DFT results

Ra<sub>2</sub>LaMoO<sub>6</sub> in Fm-3m, (001) plane strained biaxially by -1.5%
functional: DFT (r2SCAN)
volume: 16.1 A^3/atom

MgCdZnO<sub>3</sub> in P3m1
functional: DFT-PBEsol
volume: 13.2 A^3/atom

Ca<sub>3</sub>EuSn<sub>8</sub> in P-3m1
functional: DFT-PBEsol
volume: 29.4 A^3/atom

BaYO2Cl in P4mm, #99
functional: DFT (LDA)
volume: 21.7 A^3/atom

Nb<sub>4</sub>VW<sub>3</sub>Al<sub>4</sub> in P2/m
functional: DFT (r2SCAN)
volume: 16.3 A^3/atom

FeSi<sub>2</sub> in Fm-3m
functional: r²SCAN-L
volume: 12.8 A^3/atom
lab value: FeSi2 (P4/mmm): volume = 12.88 Å³/atom (diffraction)

α-Sn, under 2 GPa pressure
functional: DFT (LDA)
volume: 32.4 A^3/atom
lab value: Sn (Fd-3m) at ambient pressure: volume = 34.19 Å³/atom (diffraction)

PtNi<sub>2</sub>Cu<sub>3</sub> in P-6m2
functional: MACE-MPA-0 (machine-learned potential)
volume: 12.5 A^3/atom

Ta<sub>4</sub>Co<sub>3</sub> in P6/mmm
functional: vdW-DF-C09
volume: 14.2 A^3/atom

HfTi<sub>2</sub>GeC<sub>4</sub> in P3m1
functional: BEEF-vdW
volume: 13.7 A^3/atom

Ca<sub>4</sub>Ir<sub>3</sub>RhAg<sub>2</sub> in Cm
functional: DFT-PBEsol
volume: 20.8 A^3/atom

BiI6InRb2 in R3, rhombohedral, at 1 GPa
functional: MACE-MPA-0+D3(BJ) (machine-learned potential)
remark: doubtful: it relaxed to a cell whose proportions differ from the given one's by over 8%
volume: 42.4 A^3/atom

BaY<sub>2</sub>O<sub>4</sub> in Cmcm
functional: HSE12s
volume: 15.6 A^3/atom

beta-BeO, (110) plane strained biaxially by +2%
functional: DFT (r2SCAN)
volume: 7.4 A^3/atom
lab value: unstrained BeO (P42/mnm): volume = 6.97 Å³/atom (diffraction)

BeZnTe<sub>2</sub> in I-42d
functional: DFT (r2SCAN)
volume: 25.4 A^3/atom

Ti<sub>2</sub>Ga<sub>3</sub>B in Imm2
functional: DFT-PBEsol
volume: 13.8 A^3/atom